Calculated properties

Calculations on Au1 Y4 Zn1 (No. 123) with hybrid DFT (HSE06) yield a mean density of states in a window of roughly ±0.2 eV centred on E_F of 0.789 states/eV per atom, an isotropic shear modulus μ (Hill approximation) of 35.64 GPa, a VRH-averaged elastic modulus E of 88.26 GPa, a second-order elastic constant C11 of 105.5 GPa, a second-order elastic constant C12 of 31.47 GPa and a second-order elastic constant C13 of 35.81 GPa.

Calculations on Al4 Y1 Zr1 (No. 216) with rSCAN yield a mean density of states in a window of roughly ±0.2 eV centred on E_F of 0.337 states/eV per atom.

Calculations on Ca1 Hg1 Ni4 (No. 216) with DFT (r2SCAN) (remark: doubtful: the cells may be in different spin or electronic states, so their differences needn't come from the stated change) yield a frequency of the lowest Γ-point optical mode (negative values denote imaginary frequencies) of 95.35 cm^-1.

With hybrid DFT (HSE06), we obtain for Hf2 S1 Se5 Zr1 (No. 156) a calculated electronic band gap of 1.08 eV.

With PET-OMat-S (machine-learned potential), we obtain for Al2LaInSi (I4mm) (remark: doubtful: it relaxed to a cell whose proportions differ from the given one's by over 8%) a frequency of the lowest Γ-point optical mode (negative values denote imaginary frequencies) of 97.58 cm^-1.

Calculations on Al1 As1 S1 Si1 (No. 156) (in the unit cell of AlPSiS) with r2SCAN0 yield a calculated electronic band gap of 2.39 eV.

Calculations on Y2PSb (P4/mmm) with DFT (PBEsol) yield a ρ of 5.399 g/cm3, a mean NN distance of 2.939 Å, an a-axis lattice constant of 4.156 Å, a lattice constant c of 5.884 Å and an average distance from the Y site to its 6 nearest neighbors of 2.940 Å.

Calculations on Ga5Al3TeSe7 (P3m1) with rVV10 (remark: doubtful: the gap is so narrow that the bands may be inverted) yield a directionally averaged hole effective mass (harmonic mean) of 0.262 mₑ.

With SCAN+rVV10, we obtain for Sc4As3Se (Pm-3m) a mean density of states in a window of roughly ±0.2 eV centred on E_F of 0.216 states/eV per atom.

With MS1, we obtain for Al1 B2 N3 (No. 115) (4.5 GPa) a calculated E_g^dir of 3.967 eV.

With CHGNet 0.3.0 (machine-learned potential), we obtain for PbO₂ (lead(IV) oxide) (No. 87) (uniaxial strain ε = -1.5% along [110]) a volume per atom of 18.2 Å^3/atom. In experiments on unstrained PbO2 (P42/mnm), the volume is 13.88 Å³/atom (diffraction).

With mTASK, we obtain for La1 Mn1 O6 Sb1 (No. 149) (biaxially strained by -2% in the (101̄0) plane) a largest atomic spin magnetic moment of 3.135 μB.

With r2SCAN+D3(BJ), we obtain for Hf1 S3 Sn1 Te1 (No. 156) (in the unit cell of TiSnS₃Te) a mean NN distance of 2.599 Å and an average distance from the Hf site to its 6 nearest neighbors of 2.537 Å.

Calculations on Mn3GaN (P-4m2) (on the lattice of Mn3AgN) with DFT (r2SCAN) yield a mean density of states in a window of roughly ±0.4 eV centred on E_F of 0.496 states/eV per atom, a maximum phonon frequency at Γ (simulation cell) of 579.8 cm^-1 and a largest atomic spin magnetic moment of 3.469 μB. When unstrained Mn3GaN (cubic, Pm-3m) is measured, the ordered moment is 2.34 μB (for Mn, 4.2 K).

Calculations on Ca2 O4 Pt1 (No. 74) with r2SCAN+rVV10 yield a conduction-band effective mass of 1.00 mₑ.

Calculations on Co1 Ni1 Pt2 (No. 10) ((001) in-plane biaxial strain of +2.4%, no out-of-plane cell relaxation) with hybrid DFT (HSE06) yield a frequency of the lowest Γ-point optical mode (negative values denote imaginary frequencies) of 95.17 cm^-1.